Computed values

Compound & Space group & System & Theory & Volume per atom [Å³/atom] & measured \\
\hline
TaW2Ge6 & C222 & - & r²SCAN+SOC & 15.4 & - \\
LiCuGa2S4 (lithium copper gallium sulfide) & #82 & - & HSEsol & 18.8 & - \\
AgGaSn2 intermetallic & #123 & - & LDA & 21.0 & - \\
HfTi3Si2C6 & P3m1 & +1.5% biaxial strain in the (0001) plane & r²SCAN & 12.9 & - \\
La4SnGe3 & Cm & -2% biaxial strain in the (010) plane & HSE06 & 27.4 & - \\
HfPtPd2 & P4/mmm & - & mBEEF & 15.4 & - \\
SrPt2GaAl intermetallic & #119 & - & r²SCAN & 19.9 & - \\
A15 V3Pt & Pm-3n & +0.8% biaxial strain in the (001) plane & PBEsol & 13.6 & unstrained V3Pt (Pm-3n): volume 13.89 Å³/atom (diffraction) \\
Rb2AgAuTe2 (rubidium silver gold telluride) & #187 & - & LAK & 35.8 & - \\
Ba3AsBr3 & #221 & - & PET-OMat-S (machine-learned potential) & 42.3 & - \\
Ca2HfZrSb4 & P2/m & - & rev-vdW-DF2 & 28.1 & - \\
TiSiC2 & #115 & -1% [001] uniaxial strain & PBEsol & 11.6 & - \\
InGa2B2P5 & #160 & at a pressure of 1.5 GPa & PBEsol & 17.2 & - \\
MgI2 & R-3m & - & PET-MAD-S 1.6+D3(BJ) (machine-learned potential) & 33.9 & MgI2 (P-3m1): volume 34.18 Å³/atom (150 K, diffraction) \\
Y2ZnIn & P4/mmm & -2.4% uniaxial strain along [001] & HISS & 24.4 & - \\
Na3TeO3F3 & #146 & at a pressure of 6 GPa & r²SCAN & 12.1 & - \\
Ta2Mn3Be intermetallic & #166 & - & OFR2 & 12.3 & - \\
GeTe2 & #43 & -1.5% (001) biaxial strain & r²SCAN & 37.7 & - \\
AuGeAs & #156 & - & HSE06 & 19.1 & - \\
Zr2PtPd & Amm2 & - & BEEF-vdW & 19.5 & - \\
Sr2HgO2Cl2 & #12 & -1% (001) biaxial strain & r²SCAN & 21.9 & - \\
Li2TlAsI6 & #148 & -1% [0001] uniaxial strain & r²SCAN & 37.8 & - \\
TaTiC & Cm & - & PET-OMat-S (machine-learned potential) & 13.5 & - \\
Au2ZnAsS4 & #121 & - & PET-OMAD-S (machine-learned potential) & 21.4 & - \\
Ba2IrO4 & I4/mmm & - & SG4 & 15.0 & - \\
CaNiC (calcium nickel carbide) & #131 & - & r²SCAN & 15.7 & - \\
K2ScO6Cl & Fm-3m & - & SCAN+rVV10 & 11.0 & - \\
YTaGa intermetallic & #129 & - & r²SCAN & 21.8 & - \\
Ta2CoAl3 intermetallic & #166 & at a pressure of 5 GPa & r²SCAN+rVV10 & 14.1 & - \\
In2GaAlO6 & P-6m2 & - & PBEsol+D3(BJ) & 11.3 & - \\
V3CrMo intermetallic & #63 & - & PET-OMat-S (machine-learned potential) & 13.5 & - \\
Si3Ge2Sn & #119 & - & GFN1-xTB (tight binding) & 24.1 & - \\